Crystal & Symmetry & System & experimental value & Theory & Remark & top zone-centre optical mode [cm⁻¹] \\
\hline
cubic InCuNiTi & F$\bar{4}$3m & - & - & HSEsol & without LO-TO splitting & 238 \\
orthorhombic TaLaO$_4$ & Cmc2$_1$ & uniaxially strained by +1% along [010] & unstrained TaLaO4 (P21/c): highest zone-centre phonon 832 cm⁻¹ (polycrystal, 97.5% dense, infrared reflectivity fit) & r2SCAN & without LO-TO splitting & 829 \\
rhombohedral ScErO$_2$ & R$\bar{3}$m & - & - & SevenNet-l3i5 (machine-learned potential) & without LO-TO splitting & 553 \\
tetragonal Sn$_2$Co & I4/mcm & uniaxially strained by +3% along [110] & - & r2SCAN & without LO-TO splitting & 222 \\
Sr3TaVO8 & R3m & - & - & PBEsol & without LO-TO splitting & 915 \\
hexagonal ordered W$_{0.6}$Mo$_{0.4}$C & P$\bar{6}$m2 & - & - & SevenNet-0 (machine-learned potential) & without LO-TO splitting & 750 \\
α-Zr$_2$N$_2$S & - & - & - & PBEsol & without LO-TO splitting & 593 \\
triclinic CaGe$_2$O$_5$ & - & -2% biaxial strain parallel to (100) & - & rigid-ion Morse (force field) & without LO-TO splitting & 975 \\
trigonal Ni$_2$SrF$_6$ & P$\bar{3}$1m & - & - & PET-OMat-S (machine-learned potential) & without LO-TO splitting & 442 \\
monoclinic ScSBr & C2/m & - & - & BEEF-vdW & without LO-TO splitting & 325 \\
LaHfN2I & P21/m & at 2 GPa & - & PBEsol & without LO-TO splitting & 671 \\
GePb2Te3 & P-3m1 & at 4 GPa & - & LDA & without LO-TO splitting & 158 \\
orthorhombic ordered W$_{1.5}$Mo$_{0.5}$Ru & Cmmm & lattice parameters set to Nb$_3$MoRu$_2$ values & - & HSE06 & without LO-TO splitting & 231 \\
tetragonal ZrSc$_4$Zn & P4/mmm & - & - & MACE-MPA-0 (machine-learned potential) & without LO-TO splitting & 171 \\
VPt3Zn2 & P4/mmm & - & - & PBEsol & without LO-TO splitting & 283 \\
rhombohedral MgCd$_4$SeTe$_4$ & R3m & - & - & r2SCAN & without LO-TO splitting & 268 \\
tetragonal Bi$_2$Ca$_2$Sr$_2$S & I4/mmm & - & - & PET-MAD-S 1.6 (machine-learned potential) & without LO-TO splitting & 380 \\
cubic AlCu$_7$ & Fm$\bar{3}$m & lattice parameters set to Rh$_7$Al values & - & PET-OMat-S (machine-learned potential) & without LO-TO splitting & 218 \\
monoclinic AlGa$_2$Te$_3$ & C2/m & - & - & PET-OMat-S+D3(BJ) (machine-learned potential) & without LO-TO splitting & 371 \\
double perovskite TaAlSr$_2$O$_6$ & Fm$\bar{3}$m & uniaxially strained by -2.4% along [001] & - & PBEsol & without LO-TO splitting & 882 \\
tetragonal ScBiO$_2$S & P4mm & - & - & r2SCAN & without LO-TO splitting & 535 \\
tetragonal PbAg$_2$MgS$_4$ & P$\bar{4}$2m & - & - & r2SCAN & without LO-TO splitting & 340 \\
hexagonal Zr$_2$N$_2$Te & P6$_3$/mmc & -1% biaxial strain parallel to (0001) & - & r2SCAN & without LO-TO splitting & 583 \\
triclinic VCsOBrCl$_3$ & P1 & +1% biaxial strain parallel to (100) & - & r2SCAN & without LO-TO splitting & 1065 \\
hexagonal CdPbSSe & P6$_3$mc & - & - & PBEsol & without LO-TO splitting & 280 \\
triclinic FeN$_4$ & P$\bar{1}$ & - & - & r2SCAN & without LO-TO splitting & 1201 \\
hexagonal ZnS & P6$_3$mc & +3% biaxial strain parallel to (0001) & unstrained ZnS (F-43m): highest zone-centre phonon 277 cm⁻¹ (Raman scattering at room temperature) & PBEsol & without LO-TO splitting & 329 \\
β1-AlCu$_3$ & Fm$\bar{3}$m & +2% biaxial strain parallel to (111), zero out-of-plane strain & - & PBEsol & without LO-TO splitting & 292 \\
MgYPdRh & F-43m & - & - & PET-OMAD-S (machine-learned potential) & without LO-TO splitting & 253 \\
rhombohedral ordered In$_{0.8}$Al$_{0.2}$Sb & R3m & - & - & PET-OMAD-S (machine-learned potential) & without LO-TO splitting & 306 \\
cubic FeNb$_3$ & Fm$\bar{3}$m & - & - & HSE06 & doubtful: a missing or small moment may come from starting with too little spin, or none; without LO-TO splitting & 249 \\
monoclinic PtI$_2$Br$_2$ & P2/m & - & - & r2SCAN+D3(BJ) & without LO-TO splitting & 220 \\